At the PET-OMAD-S (machine-learned potential) level, orthorhombic ScGa₂ in Cmcm shows a ΔHf of -0.48 eV atom⁻¹. According to DFT-r2SCAN, rhombohedral Ta₄W in R3̄m has an electronic density of states near the Fermi level (within about 0.2 eV) of 1.021 states/eV per atom. According to optB88-vdW, trigonal HfZrSnTe₆ in P3m1 has a ΔHf of -0.63 eV atom⁻¹. According to MEAM (force field), B19′ NiTi (strained +1.2% in shear between [100] and [010]) (remark: doubtful: it relaxed to a cell whose proportions differ from the given one's by over 8%) has a strain energy of 0.801 meV per atom and a shear stress of 1.514 GPa. Experiment gives unstrained MgCu2SiS4 (Pmn21) a volume of 18.83 Å³/atom (293 K, diffraction). At the DFT-PBEsol level, tetragonal MgCu₂SiS₄ in I4̄2m (biaxially strained by +2.25% in the (001) plane) shows a volume of 18.5 Å³ per atom. At the rev-vdW-DF2 level, WSTe in R3m (+2% biaxial strain in the (0001) plane) (remark: doubtful: the gap is so narrow that the bands may be crossed or inverted) shows a computed smallest valence-to-conduction band gap at the same k-point of 1.258 eV. According to DFT-PBEsol, MgZr2Rh in P4mm (at 6 GPa) (remark: without LO-TO splitting) has a highest Γ-point phonon frequency of 311 cm⁻¹. According to DFT-PBEsol, rhombohedral Ba₄OSe₃ in R3̄m has a lowest zone-center optical phonon frequency (negative if imaginary) of -36.96 cm⁻¹, an average high-frequency dielectric constant of 5.496, a long-wavelength index of refraction (isotropic average) of 2.344 and a birefringence (ne − no) of 0.016. In experiments on CuSbS2 (chalcostibite, Pnma), the highest zone-centre phonon is 335 cm⁻¹ (film, Raman). At the DFT-HSE06 level, chalcostibite copper antimony disulfide (under uniaxial strain of -2.4% in the [010] direction) (remark: without LO-TO splitting) shows a highest Γ-point phonon frequency of 356 cm⁻¹. At the DFT (LDA) level, cubic V₃In in Pm3̄n shows an electronic density of states near the Fermi level (within about 0.2 eV) of 1.905 states/eV per atom and a largest local magnetic moment (spin contribution) of 0.000 μ_B. According to PET-OMAD-S (machine-learned potential), tetragonal ZrGaTl₂ in I4/mmm has a volume of 21.4 Å³ per atom. According to MS0, orthorhombic Ga₂Al₂N₃P in Cmm2 ((001) plane strained biaxially by +1.5%, remaining dimensions unchanged) has a strain energy of 6.258 meV per atom and a direction-averaged in-plane stress σip (positive for tension) of 4.969 GPa.